r²SCAN run on orthorhombic strontium lanthanum silver selenide SrLaAgSe3 (Cmcm) finished: hole mass (harmonic mean over directions) = 0.763 m_e
r²SCAN run on Be2GeSiAs4 (I-4) finished: hole mass (harmonic mean over directions) = 0.220 m_e
r²SCAN run on trigonal actinium scandium tungsten oxide AcScWO6 (P312) finished: hole mass (harmonic mean over directions) = 0.981 m_e
r²SCAN run on monoclinic gold bismuth fluoride Au5BiF8 (C2/m) finished: hole mass (harmonic mean over directions) = 0.978 m_e
r²SCAN run on monoclinic zirconium hafnium oxide ZrHf2O6 (Cm) (remark: doubtful) finished: hole mass (harmonic mean over directions) = 2.621 m_e
r²SCAN run on half-Heusler YNiBi finished: hole mass (harmonic mean over directions) = 0.167 m_e [observed: hole mass = 0.4 m_e (powder, 300 K, density-of-states mass from Seebeck and Hall data)]
LMBJ run on tetragonal magnesium indium sulfide MgIn2S4 (P-42m) (remark: doubtful) finished: hole mass (harmonic mean over directions) = 0.976 m_e
PBEsol+D3(BJ)-ATM+SOC run on cubic francium thallium indium bromide Fr2TlInBr6 (Fm-3m) finished: hole mass (harmonic mean over directions) = 0.499 m_e, shear modulus (Hill average) = 7.78 GPa, Young's modulus (Hill average) = 20.92 GPa, elastic constant C11 = 48.59 GPa, elastic constant C12 = 9.41 GPa
r2SCAN+rVV10 run on rhombohedral Pb3Ge2S2Se3 (R3m) finished: hole mass (harmonic mean over directions) = 0.150 m_e
r2SCAN+rVV10 run on monoclinic CdHg2In3Sb3O3 (Cm) (remark: doubtful) finished: hole mass (harmonic mean over directions) = 0.296 m_e
r2SCAN+D3(BJ) run on hexagonal ordered NaBeSb0.5As0.5 (P-6m2), 1 + 1 superlattice finished: hole mass (harmonic mean over directions) = 0.306 m_e, highest zone-centre vibration of the computed cell = 629.6 cm⁻¹
PBEsol+D3(BJ) run on monoclinic Sr2As2O2S3 (C2/m) finished: hole mass (harmonic mean over directions) = 0.376 m_e
r2SCAN+SOC run on trigonal La2CF2 (P-3m1) (remark: doubtful) finished: hole mass (harmonic mean over directions) = 2.708 m_e
optB86b-vdW run on monoclinic strontium thorium bromide SrThBr6 (C2/m) (remark: doubtful) finished: hole mass (harmonic mean over directions) = 2.403 m_e
mBJ run on tetragonal zinc thallium selenide ZnTl2Se4 (P-42m) finished: hole mass (harmonic mean over directions) = 0.276 m_e
GGA-PBEsol run on tetragonal Sr2GeTe2F2 (P-4m2) finished: hole mass (harmonic mean over directions) = 0.597 m_e
optB88-vdW run on trigonal BaMgAsH (P3m1) finished: hole mass (harmonic mean over directions) = 0.536 m_e
r²SCAN run on triclinic CaBO3 (P1) (remark: doubtful) finished: hole mass (harmonic mean over directions) = 2.789 m_e
r2SCAN+D3(BJ) run on monoclinic Hf3Te2SH3Br3 (Cm) finished: hole mass (harmonic mean over directions) = 0.689 m_e, highest zone-centre vibration of the computed cell = 1198 cm⁻¹, energy of mixing from HfSHBr and HfTeHBr in the R3m structure = 0.945 meV/atom
AK13 run on orthorhombic MgSnAsP (I212121) finished: hole mass (harmonic mean over directions) = 0.438 m_e
r²SCAN run on monoclinic Li2Ba2ZrSe4S (Cm) finished: hole mass (harmonic mean over directions) = 0.600 m_e, highest zone-centre vibration of the computed cell = 410.4 cm⁻¹, energy of mixing from Li2Ba2ZrS5 and Li2Ba2ZrSe5 in the C2/m structure = 8.202 meV/atom
GGA-PBEsol run on orthorhombic ordered Ba0.5Sr0.5CaZnTe3 (Amm2) finished: hole mass (harmonic mean over directions) = 0.317 m_e, highest zone-centre vibration of the computed cell = 203.9 cm⁻¹, energy of mixing from BaCaZnTe3 and SrCaZnTe3 in the Cmcm structure = 1.795 meV/atom
mBEEF run on Mo3S5Te (Cm) finished: hole mass (harmonic mean over directions) = 0.892 m_e
GAM run on orthorhombic scandium copper hafnium sulfide ScCuHfS4 (Imma) (remark: doubtful: the gap is so narrow that the bands may be inverted) finished: hole mass (harmonic mean over directions) = 0.395 m_e